Simulation summary

| Compound | Space group | System | Method | Theoretical band gap [eV] | measured |
|---|---|---|---|---|---|
| monoclinic Nb1 O4 Sc1 | C2/m | - | evGW0@r2SCAN | 5.54 | Nb1 O4 Sc1 (monoclinic wolframite-type, P2/c): band gap = 4.8 eV (powder, UV-vis diffuse reflectance) |
| CGe2Pb3Si2 | Cm | - | r2SCAN | 0.00 | - |
| hexagonal Ge1 La2 Ni3 | P-6m2 | (0001)-plane biaxial strain: +1%, cell clamped out of plane | PBEsol | 0.00 | - |
| rhombohedral Sn1 Te1 | R-3m | (0001) in-plane biaxial strain of +1.5% | HSE06 | 0.00 | unstrained Sn1 Te1 (NaCl type, Fm-3m): band gap = 0.18 eV (300 K) |
| Sc2CrAuC | P4/mmm | at 4 GPa | LDA | 0.00 | - |
| monoclinic Al1 Ga1 In1 P4 Y1 | Pm | - | HSE06 | 1.80 | - |
| orthorhombic H4 Pd1 Sr1 | Immm | under +4.5% shear between [001] and [100] | GW (G0W0@PBEsol) | 2.77 | - |
| monoclinic ordered Rb0.2K0.8F | C2/m | - | GW (G0W0@PBE) | 9.52 | - |
| cubic As1 Nb1 Ru1 | F-43m | same cell size and shape as NbRuSb | AK13 | 0.63 | - |
| LaZnGa2 | R-3m | - | HSE06 | 0.00 | - |
| orthorhombic In3 Pd2 Ti1 Zr2 | Amm2 | - | v2-sregTM | 0.00 | - |
| BAlAs2 | Pmm2 | +1.5% biaxial strain in the (001) plane | HSE06 | 0.80 | - |